Simulation summary

1. orthorhombic Cu3Ge, a < b setting: r²SCAN unit cell dimension a 4.1694 angstrom, unit cell dimension b 5.2348 angstrom, length of lattice vector c 4.5298 angstrom [experimental value: a = 4.2 Å (on the paper's own axes)]
2. non-crystalline Ga-Zn oxide of metal composition Ga:Zn = 5:1, O atom (bonded to 4 Ga at 1.97 to 2.15 Å), undefected host, quenched structure no. 1: LAK on r2SCAN geometries (remark: such values missed their lab check; a learned potential made the glass) electric quadrupole coupling constant C_Q of the O-17 nucleus -0.98 MHz
3. aluminum-doped wurtzite Ga0.75Sc0.25N (50% of cation sites), stress-free, Al24Sc12Ga12N48 SQS supercell, one configuration: DFT-LDA (remark: not checked against measurements) c-axis longitudinal acoustic velocity with piezoelectric stiffening 8.33 km/s
4. gaseous PHF⁺, cation of: fluorohydridophosphorus: ωB97M-V//ωB97X-D3(BJ) ground-state spin multiplicity (2S + 1) 1
5. amorphous In-Ga-Zn oxide (In:Ga:Zn = 2:1:1), O atom (bonded to 2 In and 2 Zn at 1.92 to 2.17 Å), defect-free, quenched sample 1: r²SCAN (remark: such values missed their lab check; a learned potential made the glass; the sign means little, as η is near 1) electric quadrupole coupling constant C_Q of the O-17 nucleus 1.48 MHz, electric-field-gradient (EFG) asymmetry η 0.97
6. gas-phase reaction Zn(CF3)2 → Zn(CF3) + CF3: a collision-limit estimate on ωB97M(2)//PBE0-D3(BJ) (remark: not checked against measurements) maximum possible log10 k∞ at 200 °C, k∞ in s⁻¹ -14.0, maximum possible log10 k∞ at 300 °C, k∞ in s⁻¹ -8.2, maximum possible log10 k∞ at 400 °C, k∞ in s⁻¹ -4.1
7. bixbyite Y2O3, migration of the lithium interstitial, path: the lowest for long-range travel, charge +1: r²SCAN (remark: not checked against measurements) minimum eigenvalue of ΔPij = Pij(saddle) − ⟨Pij(ground state)⟩, averaged over orientations, P being the elastic dipole tensor (positive for expansion) -3.7 eV, intermediate principal component of the activation elastic dipole, saddle point minus orientation-averaged ground state (positive if it expands the crystal) -3.7 eV, largest principal value of the saddle-point elastic dipole tensor relative to the orientationally averaged ground-state dipole tensor (positive for lattice expansion) -0.4 eV
8. Sc-doped monoclinic HfO2 (P21/c) with Sc on 6.25% of cation sites and charge-compensating vacancies on 1.56% of O sites, in-plane cell vectors of the polar phase's (001) plane scaled by +1% biaxial strain, own orientation of lowest energy, one special quasi-random Hf30Sc2O63 cell: GGA-PBEsol (remark: not checked against measurements) shortest edge length of the pseudo-cubic unit cell 5.068 angstrom, length of the middle pseudocubic axis 5.225 angstrom, longest pseudocubic axis 5.273 angstrom
9. Ru(0001) with one fcc-bound H atom per top-layer Ru atom, F atom (in CHF2; bonded to C; one of 2 alike) of reacted CF2 (turned into CHF2 (with H from the slab, on Ru)), coverage = 0.99/nm2: RPBE ΔSCF on r2SCAN+rVV10 geometries (remark: not checked against measurements; other products may be lower) chemical shift of the fluorine 1s binding energy relative to fluorine bonded to carbon in CF2 vapour, corrected by adding the work function of the adsorbate-free surface -4.87 eV
10. InGaZnO4 (P2/m), Al on Zn's site next to interstitial O, Ga and Zn ordered in rows, charge -1, C1 symmetry, local vibrational mode: the 2nd highest of 5 found about its light atoms: r²SCAN (remark: further local modes may be missing) normalized kinetic energy distribution (KED) weight in the mode for a neighboring O atom 1.78 Å away from the defect's Al 0.61, fraction of the mode's kinetic energy localized on the defect's O atom 0.11, fraction of the mode's kinetic energy localized on the defect's Al atom 0.07, fraction of the mode's kinetic energy on a nearby O atom (larger contribution of 2 such atoms) 0.07, normalized kinetic energy distribution (KED) weight in the mode for a neighboring O atom 1.89 Å away from the defect's Al 0.04, mode kinetic energy fraction on the smaller contributor of 2 nearby O atoms 0.02
11. 4H-SiC, In_C, 4H, C(h) site, charge state +2, 3 unpaired electrons: PBEsol (partly with r2SCAN force constants) + T-matrix (remark: not checked against measurements; the defect's scattering is probably a little low; a weak resonance can come from the cell's size; leaves out scattering by the defect's spin or reorientation; from a small supercell, whose images affect the defect strongly) phonon-scattering resonance frequency f_res 2.7 THz
12. dissociation of adsorbed SiCl4 into SiCl3* and Cl* on Si-terminated TaSi2(10-12): r2SCAN+rVV10//rev-vdW-DF2 (remark: not checked against measurements) reaction energy at infinite separation of the adsorbed species -1.07 eV